First-principles data

Formula, Space group, System, Functional, Remark, Incompressibility [GPa], measured
MnWO4, P2/c, -, r2SCAN+rVV10, -, 146, "bulk modulus = 131 GPa (single crystal, high-pressure single-crystal diffraction of Macavei and Schulz)"
FeOCl, Pmmn, -, "rev-vdW-DF2, Reuss's bound, as under hydrostatic pressure", -, 28, "bulk modulus = 45 GPa (FeOCl type, 6 K, XRD equation of state)"
alpha-Sr3(PO4)2, -, -, DFT (LDA), -, 110, "bulk modulus = 89.5 GPa (powder, room-temperature synchrotron XRD in multianvil press to 20 GPa)"
2H-MoSe2, -, -, DFT (LDA), -, 54, bulk modulus = 45.7 GPa
CeCoIn5, P4/mmm, -, r2SCAN+D4, -, 68, bulk modulus = 72.8 GPa
NaCl-type TbN, -, -, DFT (PBE), -, 159, bulk modulus = 176 GPa (high-pressure X-ray powder diffraction to 43 GPa)
zinc-blende BAs, -, -, r2SCAN+rVV10, -, 143, bulk modulus = 148 GPa (cubic)
InAs, -, -, SCAN, -, 58, bulk modulus = 60 GPa (zincblende)
hcp Re, P63/mmc, -, PBE+D3, -, 385, bulk modulus = 372 GPa (300 K)
NbIr, P4/mmm, -, r2SCAN0, -, 300, bulk modulus = 301 GPa (CuAu type)
argutite (GeO2), -, -, DFT (PBE), -, 203, "bulk modulus = 258 GPa (rutile, K' fixed at 7)"
Ni3V2O8, Cmce, -, rVV10, -, 134, "bulk modulus = 143 GPa (powder, high-pressure X-ray diffraction to 7.6 GPa)"
B4C, Cm, -, revPBE+D3, -, 243, "B4C (rhombohedral, R-3m): bulk modulus = 254 GPa (298 K)"
UO2, Fm-3m, -, r2SCAN0, -, 221, "bulk modulus = 207 GPa (fluorite, high-pressure X-ray diffraction)"
layered LiCoO2, R-3m, -, "RPBE, Reuss's bound, as under hydrostatic pressure", -, 132, bulk modulus = 149.2 GPa
YAG (Y3Al5O12), Ia-3d, -, hybrid DFT (HSE06), -, 186, bulk modulus = 186 GPa (garnet)
Au, -, -, revTPSS, -, 177, bulk modulus = 173 GPa
ErVO4, I41/amd, -, revPBE+D3, -, 138, "bulk modulus = 134 GPa (single crystal, single-crystal XRD in helium)"
orthorhombic CsPbBr3, Pnma, -, RPBE, -, 14, "bulk modulus = 17.5 GPa (orthorhombic perovskite, 300 K, high-pressure synchrotron powder XRD)"
B1 YS, -, using the r²SCAN-relaxed structure, RPA, -, 109, "bulk modulus = 96.95 GPa (single crystal, from ultrasonic single-crystal elastic constants)"
NdB6, Pm-3m, -, vdW-DF3-opt2, -, 179, "bulk modulus = 205 GPa (200 K, from elastic constants)"
otavite (CdCO3), R-3c, -, r2SCAN+D4, -, 109, "bulk modulus = 98 GPa (powder, 295 K, X-ray P-V data to 7.3 GPa)"
Ti2SnC MAX phase, P63/mmc, -, B3LYP, -, 131, "bulk modulus = 152 GPa (211 MAX phase, hexagonal, powder, 300 K, high-pressure synchrotron XRD in DAC)"
rock-salt YSb, Fm-3m, -, SCAN, -, 61, bulk modulus = 58 GPa
Tl3AsSe3, R3m, -, B3LYP, it relaxed far from the starting structure, 5, -
Ti3GeC2, P63/mmc, -, DFT (PBEsol), -, 190, bulk modulus = 169 GPa (sound velocities)
Cs2AgBiBr6 double perovskite, -, -, hybrid DFT (HSE06), -, 21, bulk modulus = 27.3 GPa
LiN3, C2/m, -, "r2SCAN, Reuss's bound, as under hydrostatic pressure", -, 35, bulk modulus = 19.1 GPa (equation of state)
Y3Ga5O12, Ia-3d, -, r2SCANh, -, 181, "bulk modulus = 175 GPa (garnet, single crystal, from measured elastic constants, Brillouin scattering)"
chalcopyrite CdSiP2, -, using the r²SCAN-relaxed structure, RPA, -, 86, bulk modulus = 97 GPa (chalcopyrite)
wolframite InTaO4, P2/c, -, r2SCAN+rVV10, -, 193, bulk modulus = 179 GPa (wolframite)
zircon-type YCrO4, -, -, PBE0, -, 135, "bulk modulus = 136 GPa (zircon, powder, 300 K, high-pressure XRD)"